Crystal & Symmetry & Case & experiment & Theory & Calculated minimum vertical band gap [eV] \\
\hline
AuBiAsI & R3m, no. 160 & - & - & PBE+D3(BJ) & 0.419 \\
cubic ZrO$_2$ & - & at 7.5 GPa & ZrO2 (monoclinic, P21/c) at ambient pressure: smallest direct gap 5.3 eV (electron energy loss spectroscopy) & GW (G0W0@LDA) & 5.356 \\
TiSiC$_2$ & P$\bar{4}$m2, no. 115 & - & - & GW (G0W0@PBE) & 1.186 \\
alpha-NaCoO$_2$ & - & at 5 GPa & - & GW (G0W0@PBE) & 1.939 \\
strontium hafnium oxide SrHfO$_3$ & R3m, no. 160 & - & SrHfO3 (Pnma): band gap 6.1 eV (film, spectroscopic ellipsometry) & LDA & 3.930 \\
Tl$_2$SeBr$_6$ & Fm$\bar{3}$m, no. 225 & - & - & HSE06@PBE & 2.640 \\
BeS2 & Cccm & +3% biaxial strain in the (001) plane & - & PBE+D3 & 1.014 \\
Mg$_2$SnSiO$_6$ & R3, no. 146 & biaxially strained by +2.25% in the (10$\bar{1}$0) plane & - & vdW-DF-C09 & 3.154 \\
CdBe3SeTe3 & Pmm2 & - & - & HSE06 & 2.896 \\
GaBN$_2$ & P3m1, no. 156 & biaxially strained by +0.8% in the (0001) plane & - & HSE06@PBE & 4.475 \\
SrAl2ZrO6 & P4/mmm & - & - & PBEsol & 2.309 \\
ordered Mg$_{0.75}$Zn$_{0.25}$O & R$\bar{3}$m, no. 166 & - & - & PBE & 3.142 \\
lead oxide PbO & - & two-dimensional (2D) nanosheet, biaxial strain ε$_∥$ = +1% & - & HSE06@PBE & 3.455 \\
zinc-blende Si$_{0.5}$Ge$_{0.5}$ & - & - & - & r2SCAN & 2.152 \\
magnesium zinc oxide Mg$_5$ZnO$_6$ & P$\bar{3}$m1, no. 164 & - & - & GW (G0W0@PBE) & 6.051 \\
SrMgBr4 & R-3m & - & - & MS2 & 3.833 \\
CdIn2Se4 & P-42m & -0.5% biaxial strain in the (001) plane & unstrained CdIn2Se4 (pseudocubic, P-42m): smallest direct gap 1.72 eV (300 K, optical) & PBEsol & 0.890 \\
Al$_3$PSb$_2$ & P3m1, no. 156 & - & - & HSE06 & 0.988 \\
tungsten molybdenum oxide W$_2$MoO$_9$ & P$\bar{3}$m1, no. 164 & - & - & PBEsol+U & 0.584 \\
magnesium cadmium mercury telluride MgCd$_2$HgTe$_4$ & Cm, no. 8 & - & - & PBEsol & 0.644 \\
ordered Sn$_{0.25}$Si$_{0.75}$C & P$\bar{4}$3m, no. 215 & uniaxial [111] strain of +1%, laterally clamped & - & GW (G0W0@PBE) & 2.421 \\
PbZn3S4 & P3m1 & - & - & B3LYP & 2.384 \\
yttrium scandium gallium nitride YScGaN$_3$ & P3m1, no. 156 & - & - & B3LYP & 3.383 \\
GaAlPSb & R3m, no. 160 & - & - & PW91 & 0.339 \\
In2GaAlO6 & Cm & -1.2% uniaxial strain along [100] & - & LDA & 1.201 \\
W3MoO12 & P4/mmm & -1% uniaxial strain along [001] & - & PBEsol & 0.220 \\
Rh2O3(II)-type In$_2$O$_3$ & - & - & In2O3 (Ia-3): optical gap 3.7 eV (roughly, the onset of strong absorption, above a weak onset, at an unstated temperature) & HSE06@PBE & 2.173 \\
cesium lanthanum molybdenum oxide CsLaMoO$_5$ & P4/nmm, no. 129 & at 3 GPa & - & PBEsol & 3.206 \\
TaNbSe2S2I4 & - & sheet, +3% uniaxial strain in its plane, at right angles to a shortest lattice vector & - & HSE06@PBE & 2.263 \\
ordered Sn$_{0.5}$Ge$_{0.5}$O$_2$ & Cmmm, no. 65 & +2% equibiaxial strain in (001), other strain components zero & - & PBE0@PBE & 3.063 \\
ordered Al$_{0.5}$Ga$_{1.5}$O$_3$ & R3, no. 146 & biaxially strained by +1% in the (0001) plane & Al0.5Ga1.5O3 (alloy, monoclinic beta, C2/m): band gap 5.15 eV (film, XPS energy loss onset) & HSE06@PBE & 4.605 \\
ordered Hf$_{0.5}$Zr$_{0.5}$S$_2$ & Pmmn, no. 59 & - & - & PBE0 & 2.367 \\